At the PBE level, KNaZn2F6 [Fm-3m] shows a volume of 13.7 Å3/atom. According to GW (G₀W₀@PBE), AlInP$_{2}$ [P3m1] (+0.5% isotropic strain within the (0001) plane) has a calculated energy gap of 1.92 eV. Experiment gives In0.5Al0.5P (zincblende random alloy, F-43m) a smallest direct gap of 2.6 eV (film, low-temperature optical absorption). According to SevenNet-l3i5 (machine-learned potential), ZnCd$_{2}$MgO$_{4}$ [P3m1] has a G$_{H}$ of 26.51 GPa, an E$_{Hill}$ of 73.30 GPa, a single-crystal elastic constant C11 of 134.7 GPa, a single-crystal elastic constant C12 of 79.63 GPa, a single-crystal elastic constant C13 of 84.98 GPa and a single-crystal elastic constant C33 of 177.0 GPa. At the RPBE level, CdMgNa$_{2}$ [P6$_{3}$/mmc] shows a lowest zone-centre optic mode frequency (negative when imaginary) of 34.80 cm-1. At the LDA level, hawleyite (cadmium sulfide) shows a G$_{H}$ of 18.64 GPa, an E$_{Hill}$ of 51.81 GPa, a single-crystal elastic constant C11 of 91.58 GPa, a single-crystal elastic constant C12 of 71.93 GPa and a single-crystal elastic constant C44 of 28.57 GPa. In experiments on CdS (P63mc), the shear modulus is 15 GPa and the Young's modulus is 45 GPa. According to PET-OMat-S (machine-learned potential), potassium tungstate [Fd$\bar{3}$m] has a compression modulus of 37 GPa. According to PBE, SnRuSr$_{2}$O$_{6}$ [P4/mmm] has a volume of 13.2 Å3/atom. According to PBEsol, SnAuLa [P6$_{3}$mc] (using the SmAuSn cell parameters) has a mean nearest-neighbor separation of 2.898 Å and an average La-site bond length (14 nearest neighbors) of 3.371 Å. At the RPBE level, Co$_{3}$Ru [Cmmm] shows a density of electronic states g(E) within roughly 0.2 eV on either side of the Fermi level of 1.409 states/eV per atom, an average Fermi velocity of 2.617 10⁵ m/s, a spin polarization near E$_{F}$ of -41.48 % and a highest spin magnetic moment among all atomic sites of 1.858 μB. According to PBEsol, CoBC [P$\bar{6}$m2] (at a pressure of 1.5 GPa) has a volume of 7.5 Å3/atom. According to PBE, GaSc2AlB2N6 [Cm] (-2% uniaxial strain along [100]) has a cell length a of 10.39 Å, a unit-cell parameter b of 2.983 Å, a c lattice constant of 8.171 Å, a mass per unit volume of 3.884 g cm⁻³, a mean nearest-neighbor separation of 1.730 Å and a minimum distance from Sc to its nearest neighbors of 2.034 Å. According to r2SCAN, MgPd2Sn2 [P4/nmm] (on the lattice of EuPd2Sn2) (remark: doubtful) has a density of electronic states g(E) within roughly 0.2 eV on either side of the Fermi level of 0.398 states/eV per atom.